Formula; Symmetry; System; Method; Calculated bandgap [eV]; experiment
β-Ge₃N₄; P6₃/m; (0001) plane strained biaxially by -1.2%; r2SCAN; 2.73; -
rutile SnO2; P42/mnm; at 4 GPa; PBE0@PBE; 3.67; SnO2 (rutile, P42/mnm) at ambient pressure: band gap 3.5 eV
cubic O₃SrTi; -; (110) plane strained biaxially by +0.8%; GW (G0W0 from PBE); 3.23; O3SrTi (Pm-3m): band gap 3.26 eV (an indirect gap, at a low temperature, by optical absorption, on a single crystal)
ordered Cd₀.₅Zn₀.₅Te; P4̄m2; (110) plane strained biaxially by -1.2%; PBE0@PBE; 2.40; -
BrIO₆Rb₂; Cm; using the Cs₂O₆IBr cell parameters; LAK; 3.71; -
BiKO₆Ti₂; C2/m; using the KBiZr₂O₆ cell parameters; r²SCAN+D3(BJ); 2.91; unstrained K0.5Bi0.5TiO3 (alloy, P4mm): optical gap 3.01 eV (ceramic, direct, UV-visible)
layered Cs₃I₉Sb₂; -; (0001) plane strained biaxially by +1.6%; HSE06@PBE; 2.03; unstrained Cs3I9Sb2 (layered perovskite, P-3m1): band gap 2.05 eV
3C-CSi; -; -; PBEsol; 1.23; band gap 2.39 eV (3C)
rock-salt GaN; Fm3̄m; -; r²SCAN+D3(BJ); 1.13; GaN (hexagonal): band gap 3.4 eV (298 K, direct, approximate)
fluorite-type MgF2; Fm-3m; -; PBEsol; 6.24; MgF2 (P42/mnm): band gap 12.0 eV
GeRuSc; P6̄2m; (0001) plane strained biaxially by -1.2%; LAK; 0.00; -
SnTe₄Zr; -; sheet, +1% in-plane biaxial strain; PBE; 0.00; -